formula  space group  system  functional  remark  result  measured
MgLa3Al2  P4/mmm  -  HSE06  -  electronic DOS in a window of about ±0.4 eV centered on the Fermi energy 0.547 states/eV per atom  -
MgAuAg3 (010)  Cmcm  10.4 Å thick film  HSE06  -  electronic DOS in a window of about ±0.2 eV centered on the Fermi energy 0.246 states/eV per atom  -
HfTi2C2 (11-20)  R-3m  9.4 Å thick film  r2SCAN  -  mean NN distance 2.083 Å; film thickness measured between the outermost atomic centers 7.784 Å; shortest interatomic contact 1.962 Å  -
Y2Pd2Cu3 (100)  C2/m  8.9 Å thick film  LDA  -  vacuum work function 3.2 eV  -
IrCoNiAl3  Amm2  V_Co^{0} center, 24-site supercell  r2SCAN  -  electronic DOS in a window of about ±0.4 eV centered on the Fermi energy 0.304 states/eV per atom; spin polarization near the Fermi level 17.78 %; net spin magnetisation per cell 2.583 Bohr magnetons; maximum local spin moment 1.001 Bohr magnetons  -
cadmium diarsenide (CdAs2)  I4122  Ni_Cd center, 1-in-8 replacement  LDA  doubtful: it includes the strain energy of another functional's geometry  substitution energy 1.2 eV  -
MnPd3Ga2  P4/mmm  -  r2SCAN  -  electronic DOS in a window of about ±0.4 eV centered on the Fermi energy 0.399 states/eV per atom; spin polarization near the Fermi level -11.85 %; maximum local spin moment 4.259 Bohr magnetons  -
Sc3PdAl3Si2 (10-10)  P-62m  17.1 Å thick film  r2SCAN  -  mean NN distance 2.622 Å; film thickness measured between the outermost atomic centers 16.00 Å; shortest interatomic contact 2.528 Å  -
VMnFeGa  F-43m  -  r2SCAN  doubtful  magnetic moment per atom 1.1 μ_B/atom  VMnFeGa (alloy, disordered L2_1-type Heusler, Fe/Mn mixed 50:50, Fm-3m): saturation moment per atom 0.23 μB (5 K, isothermal magnetization)
La3In3Ga  P-1  V_La^{0} center (8-fold site), 28-site supercell  mBEEF  -  electronic DOS in a window of about ±0.4 eV centered on the Fermi energy 0.794 states/eV per atom  -
MgMnF4 (001)  C2/c  5.5 Å thick film  HSE06  -  magnetic moment per atom 0.8 μ_B/atom  -
Mg3IrAu2  P4/mmm  Cd_Mg center (next to 4 Au, 4 Ir and 6 Mg), 1-in-12 replacement  r2SCAN  -  lattice parameter a 3.173 Å; cell length c 9.927 Å; doped-site bond distance d_avg, averaged over the 14 nearest neighbours 2.972 Å; relative change in volume per atom 0.842 %  -